Calculated properties

Crystal  Symmetry  System  Functional  Result  experiment
Ca24PdSn3O30(O2)  P4mm  (110) surface  r2SCAN  E_surf 1.44 J/m2  -
Gd₇Cu₁₅AuTaO₃₂  P1  -  r2SCAN+U  G-modulus 67 GPa; tensile modulus 178 GPa  -
Zn₂SbN₃  Imm2  -  QSGW  QSGW direct band gap 1.73 eV  Zn2SbN3 (alloy, P63mc): band gap = 1.55 eV (film, 4.25 K, near-band-edge photoluminescence)
FeGa3O6  Ia-3  -  r2SCAN+U, with faces that a learned potential relaxed and DFT didn't  E_form of a 5 nm particle from MLFF-relaxed slabs not re-relaxed in DFT -1.910 eV atom⁻¹  -
RbLiBa₂Th₄CO₃F₁₂(0 0 1) surface  Cmmm  -  band alignment in G0W0 (on r2SCAN's bands)  IP (G0W0, most stable surface) 1.86 eV; electron affinity from one-shot GW -2.79 eV  -
La₅Al₃Ti₃O₁₈  C2/m  -  HSE06  theoretical band gap E_g 4.25 eV  -
Os₅Ga₂Si₆  I4₁22  -  r2SCAN+rVV10  ρ 11.53 g cm⁻³; cohesive energy 6.40 eV atom⁻¹  -
CH3NH3TlGe2Cl6  P1  -  r2SCAN+rVV10  ρ 3.10 g cm⁻³; ΔE vs. competing phases 33 meV/atom; cohesive energy 3.39 eV atom⁻¹  -
CsHf₆Zr₃N₁₂  P31m  -  PBEsol  ρ 7.89 g cm⁻³; ΔE vs. competing phases 47 meV/atom; Fermi-level density of states 0.23 per eV per atom  -
MgTi₅O₁₀  P2₁/m  -  r2SCAN  ρ 3.83 g cm⁻³; ΔE vs. competing phases -1 meV/atom; cohesive energy 6.61 eV atom⁻¹; Fermi-level density of states 0.16 per eV per atom  -
Si4B4O7N4H2  P-1  -  r2SCAN  electronic part of the relative permittivity at the r²SCAN level 2.51  -
SrGa2O4  P21/c  -  HSE06  magnetization M 0.00 μ_B/atom  -